First-principles data

According to EAM (force field), cubic FePd (Pm-3m, no. 221) (remark: not the ground state) has a GH of 42.67 GPa, a Young's modulus E in the Hill approximation of 118.1 GPa, a C11 of 186.7 GPa, a C12 of 162.0 GPa and a C44 of 91.28 GPa.
According to DFT-PBE, MnSi2 (I4/mmm) has an average DOS within approximately ±0.2 eV of the Fermi level of 0.285 states/eV per atom, an average vF of 4.181 10⁵ m/s, a spin polarisation in the vicinity of the Fermi level of 71.53 %, a GH of 124.6 GPa, a Young's modulus E in the Hill approximation of 306.3 GPa and a maximum local spin moment of 1.017 Bohr magnetons.
According to DFT-PBEsol, tetragonal strontium magnesium tungstate (+1.6% uniaxial strain along [001], other dimensions held) has a nearest-neighbor distance averaged over all atoms of 2.077 angstrom, a smallest first-neighbour distance of oxygen of 1.924 angstrom and a maximum first-shell bond length around oxygen of 2.108 angstrom.
According to DFT-PBEsol, orthorhombic GeSi (Pmma, no. 51) (-1% biaxial strain in the (100) plane) has an a-axis length of 3.938 angstrom, a unit-cell parameter b of 3.884 angstrom, a lattice parameter c of 5.476 angstrom, a mass density of 3.994 g/cm^3, a nearest-neighbor distance averaged over all atoms of 2.370 angstrom and a smallest first-neighbour distance of germanium of 2.381 angstrom.
In the lab, MoSSe (P3m1) shows an optical gap of 1.78 eV (film, 1 layer, 0 K, photoluminescence of the neutral exciton). According to GW (G₀W₀@PBE), 3R-MoSSe (R3m, no. 160) (at 1 GPa) has a calculated bandgap of 0.98 eV.
At the PET-OMat-S (machine-learned potential) level, tetragonal AuCoLa2Sb4 (P-4m2, no. 115) (+0.75% biaxial strain in the (001) plane) shows a strain energy of 0.738 meV/atom and a ⟨σ∥⟩ (tension positive) of 0.625 GPa.
According to DFT (LDA), W3MoSe5Te3 (P3m1) (remark: doubtful: it includes the strain energy of another functional's geometry) has a ΔEf of -0.42 eV/atom.
At the DFT (LDA) level, tetragonal HfNb2O8Zr (P-4m2, no. 115) shows a calculated bandgap of 0.00 eV.